NbMo in Amm2, #38 by r2SCAN -> volume per atom 16.7 A^3/atom
AuCuGa2TeSe3 in Cm, #8 by PBEsol -> volume per atom 24.1 A^3/atom
TaRu3 in P6_3/mmc, #194 by LDA -> DOS near E_F (about ±0.2 eV) 1.233 states/eV per atom
Mo3WC4 in Cm by PBEsol -> B_0 217 GPa
Mn in R-3m, #166, under biaxial strain of +1% in the (0001) plane by r2SCAN -> volume per atom 10.6 A^3/atom; vs lab value: unstrained Mn (I-43m): volume = 12.21 Å³/atom (298 K, diffraction)
VS2 in R-3m by rMS-RPBEl -> net magnetic moment μ 0.31 μ_B/atom
TiVTa2C4 in P2/m, #10 by PBEsol -> B_0 313 GPa
TiPt2Se6 in P-3m1, at 4 GPa by rVV10 (remark: without LO-TO splitting) -> highest Γ-point phonon frequency 280 cm⁻¹
Al2WO6 in P-31m, #162, under biaxial strain of -2.4% in the (0001) plane by r2SCAN+D3(BJ)-ATM -> wavenumber of the lowest-lying optical phonon at the Brillouin zone centre (negative if imaginary) 278.1 cm⁻¹, mean electronic dielectric constant ε_∞ 4.815, orientationally averaged refractive index in the long-wavelength limit 2.194, birefringence Δn (n_e − n_o) 0.193
TiNb2RuN4 in Pmm2, #25 by PET-OMAD-S (machine-learned potential) (remark: without LO-TO splitting) -> highest Γ-point phonon frequency 721 cm⁻¹
Hf2PdIn in P4/mmm by WC -> ΔE_f -0.43 eV atom⁻¹
CrGaNbVO8 in Cm, #8 by PBEsol+U (remark: doubtful) -> directionally averaged hole effective mass (harmonic mean) 3.479 m₀
Hf4Mo in R-3m, #166 by SCAN+rVV10 -> volume per atom 19.8 A^3/atom
CaScRh2 in P4/mmm, #123, same cell size and shape as CaYRh2 by r2SCAN -> direction-averaged ω_p 5.341 eV, free-carrier plasma energy in the ab plane 5.424 eV, Drude plasma energy ħω_p along the c axis 5.171 eV, directionally averaged resistivity–mean free path product 13.82 10⁻¹⁶ Ω m², ρ_0λ within the basal plane 13.49 10⁻¹⁶ Ω m², ρλ figure of merit for c-axis transport 14.53 10⁻¹⁶ Ω m²
KAg2BiCl6 in R-3, #148 by HSE06+BSE -> E_B of the lowest-lying direct exciton 1.147 eV, lowest optically allowed excitonic transition energy 3.357 eV, n(589 nm) with excitonic effects 1.962
CdZn4Se2Te3 in R3m, #160, +1% strain applied along the [1-100] axis by r2SCAN -> E(ε) − E(0) 0.533 meV per atom, applied uniaxial stress (σ > 0 for tension) 0.621 GPa